Simulation summary

Crystal	Symmetry	System	Theory	Volume [Å³/atom]	experiment
Cd5Hg3S8	P3m1	-1% biaxial strain in the (0001) plane	r²SCAN+D3(BJ)-ATM+SOC	25.0	-
Ru2Rh4In5Ga	I4mm	-	PBEsol	15.7	-
CsO	Immm	-	BLYP	29.1	volume 26.11 Å³/atom (diffraction)
Ga3AlPAs3	R3m	at 6 GPa	GFN1-xTB (tight binding)	21.3	-
Lu2SbTe	P4/mmm	-	PBEsol	26.7	-
SiGe	P6_3mc	-	MACE-MPA-0 (machine-learned potential)	21.7	-
Ca2PdAu	Fm-3m	-1% biaxial strain in the (110) plane	SOGGA	21.4	-
V2Pd	P4/nmm	at 6 GPa	LDA	12.8	-